Calculated properties

We ran GW (G0W0 from r2SCAN) on NaCl-type CaTe and found that its calculated band gap Eg is 3.19 eV. In the lab, it shows an optical gap of 4.1 eV. We ran DFT-r2SCAN on Nb1 Pd4 Pt4 [I4/mmm] and found that its calculated band gap Eg is 0.00 eV. When MnCuGa [P63/mmc] is calculated with DFT-r2SCAN, the calculated band gap Eg is 0.00 eV. We ran DFT-HSE06 on Ag2MnI4 [P-42m] and found that its calculated band gap Eg is 3.36 eV. When Ba1 La1 O6 Ru1 Zn1 [P1] is calculated with DFT-HSE06, the calculated band gap Eg is 2.65 eV. When As2 Ba2 Pd1 [C2/m] is calculated with DFT-HSE06, the calculated band gap Eg is 0.00 eV. When RbAtBr2 [R-3m] is calculated with DFT-HSE06, the calculated band gap Eg is 2.73 eV. When Cs2KScBr6 [Fm-3m] is calculated with DFT-HSE06, the calculated band gap Eg is 4.70 eV.